Simulation summary

Q: What does rev-vdW-DF2 give for antimony replacing platinum (Sb_Pt) in trigonal TiPtS2Se2 [P-3m1] (1 in 4)?
A: The lattice constant a is 3.564 Å, the lattice constant c is 11.15 Å, the mean distance from the doped site to its 6 nearest neighbours is 2.565 Å and the change in volume per atom is 2.172 %.

Task: estimate the BLYP result for M'-YTaO4 [P2/c].
Answer: calculated band gap 3.99 eV
When it is measured, the band gap is 5.1 eV (powder, absorption edge and luminescence excitation).